When InS (orthorhombic, Pnnm) is measured, the smallest direct gap is 2.58 eV (single crystal, 10 K, optical absorption).
Task: estimate the HSE06@PBE result for indium monosulfide (InS) (space group R3m, #160).
Answer: calculated direct band gap 1.336 eV

Task: estimate the DFT-HSE06 result for a nanosheet of tungsten molybdenum selenide (WMoSe4).
Answer: calculated direct band gap 1.962 eV

Experiment gives PbSnO3 (Fd-3m) a band gap of 2.8 eV (powder, UV-vis diffuse reflectance).
Q: What does vdW-DF-cx give for lead metastannate (PbSnO3) (space group Amm2, #38)?
A: The calculated direct band gap is 1.596 eV.

Q: What does DFT-PBEsol give for a sheet of Bi2STe2?
A: The calculated direct band gap is 1.294 eV.

Q: What does r²SCAN0 give for lanthanum lead titanium oxide (La2PbTiO6) (space group R-3, #148)?
A: The calculated direct band gap is 4.162 eV.

Q: What does DFT-PBEsol give for zinc silicon nitride (ZnSiN2) (space group P2_1/c, #14) (5 GPa)?
A: The calculated direct band gap is 3.467 eV.

Task: estimate the PBE0@PBE result for a nanosheet of indium monotelluride (InTe).
Answer: calculated direct band gap 2.588 eV

Task: estimate the HSE03 result for a nanosheet of PtSSe.
Answer: calculated direct band gap 2.262 eV

In the lab, Si (Cmcm) at ambient pressure shows a smallest direct gap of 1.39 eV (powder, optical absorption edge).
Task: estimate the HSE06@PBE result for open-framework silicon (Si24) (4 GPa).
Answer: calculated direct band gap 1.050 eV

Experimentally, GaAlO3 (alloy, R-3c) has a band gap of 6.45 eV (film, XPS energy-loss onset).
Task: estimate the HSE06@PBE result for gallium aluminum oxide (GaAlO3) (space group R-3, #148) ((0001) in-plane biaxial strain of +1.6%, no out-of-plane cell relaxation).
Answer: calculated direct band gap 5.120 eV

Task: estimate the HSEsol result for Zr2GeO6 (space group I4/mmm).
Answer: calculated direct band gap 1.656 eV

Q: What does HSE06@PBE give for Ga8SnGeO16 (space group P-1, #2) ((010) in-plane biaxial strain of -3%, no out-of-plane cell relaxation)?
A: The calculated direct band gap is 4.571 eV.

Experimentally, Mg3As2 (cubic, Ia-3) has a band gap of 2.6 eV.
Q: What does DFT-PBE give for β-Mg3As2 (space group P-3m1)?
A: The calculated direct band gap is 0.968 eV.

Experimentally, Na0.5Bi0.5TiO3 (alloy, R3c) has an optical gap of 3.03 eV (ceramic, direct-gap Tauc extrapolation, UV-visible Tauc plot).
Task: estimate the PBE+U result for sodium bismuth titanate (NaBiTi2O6) (space group P4mm, #99).
Answer: calculated direct band gap 2.946 eV

Q: What does DFT-PBE give for GeSi3O8 (space group C2/m, #12)?
A: The calculated direct band gap is 3.548 eV.

Q: What does mBJ give for AlBN2 (space group R3m)?
A: The calculated direct band gap is 5.381 eV.

Q: What does DFT-PBEsol give for In2Al5P2As5 (space group R3m) (on the lattice of Ga2Al5P2As5)?
A: The calculated direct band gap is 1.015 eV.

Measurements on unstrained SiC (3C, F-43m) find a smallest direct gap of 6.0 eV (298 K).
Q: What does GW (G0W0 from PBE) give for 3C-silicon carbide (space group F-43m, #216) (under uniaxial strain of +3% in the [110] direction)?
A: The calculated direct band gap is 5.337 eV.

Q: What does DFT (LDA) give for lead titanium tin oxide (PbTi2SnO6) (space group Fm-3m, #225)?
A: The calculated direct band gap is 1.242 eV.

Q: What does AM05 give for SiGe (space group Pnma, #62)?
A: The calculated direct band gap is 0.231 eV.

Task: estimate the DFT-PBEsol result for GeSi3 (space group Pmc21) (+2.25% shear strain between [001] and [100]) (remark: doubtful: the gap is so narrow that the bands may be crossed or inverted).
Answer: calculated direct band gap 0.272 eV

Task: estimate the DFT-PBEsol result for K4SnS4 (space group P-43m).
Answer: calculated direct band gap 1.960 eV

Q: What does B3PW91 give for Al2AsSb (space group P3m1, #156) (ε_biax = -3% in the (0001) plane)?
A: The calculated direct band gap is 1.523 eV.

Task: estimate the DFT-r2SCAN result for HfSiC2 (space group P6_3mc, #186) (ε_biax = -0.8% in the (0001) plane).
Answer: calculated direct band gap 1.182 eV

In the lab, SiO2 (P42/mnm) at ambient pressure shows an optical gap of 8.75 eV (single crystal, 290 K, optical absorption threshold).
Q: What does DFT-PBEsol give for SiO2 (space group P3121) (at 5 GPa)?
A: The calculated direct band gap is 6.126 eV.

Task: estimate the DFT (LDA) result for Na2CaH2Cl2 (space group P4/mmm).
Answer: calculated direct band gap 2.234 eV

Task: estimate the DFT (LDA) result for Cd7HgS8 (space group Cm).
Answer: calculated direct band gap 0.710 eV

Q: What does GW (G0W0 from PBE) give for indium aluminum antimonide (InAlSb2) (space group P-4m2, #115)?
A: The calculated direct band gap is 1.097 eV.

Experimentally, unstrained SnO (P4/nmm) has a smallest direct gap of 2.5 eV.
Q: What does PBE+D3 give for tin monoxide (SnO) (space group Pmn2_1, #31) (sheared by +3.6% between the [001] and [100] axes) (remark: doubtful: it relaxed to a cell whose proportions differ from the given one's by over 8%)?
A: The calculated direct band gap is 2.023 eV.

Task: estimate the PBE+D3(BJ) result for sodium lithium barium antimonide (NaLiBa2Sb2) (space group P-62m, #189) (constrained to the NaLiBa2Bi2 lattice).
Answer: calculated direct band gap 0.839 eV

Task: estimate the GW (G0W0 from PBEsol) result for CuPt-ordered GaAlAs2 (2 GPa).
Answer: calculated direct band gap 1.876 eV

Q: What does optB86b-vdW give for Sr2Hf2O5Te (space group I422) (at 2 GPa)?
A: The calculated direct band gap is 1.797 eV.